HfZrMo4 (space group F-43m), on the lattice of HfZrCo4 by WC → average DOS within approximately ±0.2 eV of the Fermi level 0.588 states/eV per atom
TiNbWN3 (space group Cm) by hybrid DFT (HSE06) (remark: doubtful: it includes the strain energy of another functional's geometry) → formation energy -1.17 eV per atom
orthorhombic InAl₃N₄ (space group Amm2, orthorhombic) by mBJ → theoretical Eg (direct) 2.858 eV
Ge2S2SeTe (space group P3m1) by r²SCAN+rVV10 → average DOS within approximately ±0.2 eV of the Fermi level 0.390 states/eV per atom, G_Hill 9.92 GPa, VRH Young's modulus 27.39 GPa, elastic constant C11 92.29 GPa, elastic constant C12 72.56 GPa, elastic constant C13 13.88 GPa
Pb2FeO2F2 (space group I4/mmm) by PET-OMat-S (machine-learned potential) → bulk elastic modulus 88 GPa
monoclinic MgPb₂HgTe₄ (space group P2/m, monoclinic) by DFT-PBEsol → mean bond length between the Pb site and its 6 nearest neighbours 3.200 Å
rhombohedral Sn₃Si₄Ge₇ (space group R3m, rhombohedral) by MS1 (remark: doubtful: it includes the strain energy of another functional's geometry) → formation energy 0.11 eV per atom
orthorhombic AlGa₃N₄ (space group Amm2, orthorhombic) by hybrid DFT (HSE06) → theoretical band gap Eg 3.55 eV; vs lab value: AlGa3N4 (alloy, P63mc): band gap = 3.95 eV (film, 106 nm, 300 K, spectroscopic ellipsometry)
tetragonal CdY₂Ag (space group P4/mmm, tetragonal), -1.2% biaxial strain in the (001) plane by HISS → average DOS within approximately ±0.2 eV of the Fermi level 0.598 states/eV per atom, average vF 5.251 10⁵ m/s, E_strain 2.903 meV per atom, average of the two in-plane principal stresses (tension taken as positive) -1.171 GPa
Ag4Si (space group I-42m) by hybrid DFT (HSE06) → lowest zone-center optical phonon frequency (negative if imaginary) 45.82 cm-1
tetragonal ScAu₄ (space group I4/m, tetragonal) by SG4 (remark: without LO-TO splitting) → top zone-centre optical mode 226 cm-1
monoclinic Mg₂Cd₂STe₃ (space group Cm, monoclinic), at 1 GPa by DFT (r2SCAN) → lattice constant a 14.75 Å, unit-cell edge length b 4.437 Å, unit-cell parameter c 7.670 Å, ρ_calc 4.630 g/cm3, average nearest-neighbor distance ⟨dNN⟩ 2.640 Å, shortest bond length from Mg to its first coordination sphere 2.518 Å
trigonal ZnSnTeO₆ (space group P312, trigonal) by SCAN+rVV10 → formation energy -1.49 eV per atom
Sc2YAl2N5 (space group R-3m) by DFT-PBEsol → volume 10.6 Å3/atom
Ta3InB (space group Pm-3m) by PET-MAD-S 1.6 (machine-learned potential) (remark: without LO-TO splitting) → top zone-centre optical mode 708 cm-1
rhombohedral PdAu₂In₄ (space group R3̄m, rhombohedral) by PET-OMat-S (machine-learned potential) → bulk elastic modulus 62 GPa
FeSnF6 (space group R-3) by vdW-DF → average DOS within approximately ±0.2 eV of the Fermi level 0.534 states/eV per atom, spin polarization near the Fermi level -91.74 %, max. atomic spin moment ms 3.837 Bohr magnetons
antifluorite Mg₂Si by DFT-PBEsol → lowest zone-center optical phonon frequency (negative if imaginary) 260.8 cm-1, mean phonon thermal conductivity κph at a temperature of 300 K 11.02 W/m-K, direction-averaged lattice contribution to the thermal conductivity at 300 K with every element isotopically pure 11.72 W/m-K; vs lab value: thermal conductivity = 7.9 W/(m K) (298 K, lattice part)
MgNb2O6 (space group Amm2) by DFT (r2SCAN) (remark: doubtful) → me* 1.84 m_e
Sn3Ge5 (space group Cm), +2% biaxial strain in the (001) plane by DFT (r2SCAN) → largest Ge–ligand distance in the first coordination shell 2.743 Å, strain perpendicular to the (001) plane -1.278 %
Zr3TiS8 (space group R-3m), at 4 GPa by rVV10 → volume 20.9 Å3/atom
rock-salt GaN (space group Fm3̄m, cubic), +4.5% biaxial strain in the (110) plane, other dimensions held by hybrid DFT (HSE06) → lowest zone-center optical phonon frequency (negative if imaginary) -150.3 cm-1
cubic CdHe₂TiF₆ (space group Fm3̄m, cubic) by r²SCAN+D3(BJ) → formation energy -2.58 eV per atom
cubic Nb₄Rh₄Sn₃Sb (space group P4̄3m, cubic), +1% biaxial strain in the (111) plane, other dimensions held by PET-OMat-S (machine-learned potential) (remark: without LO-TO splitting) → top zone-centre optical mode 216 cm-1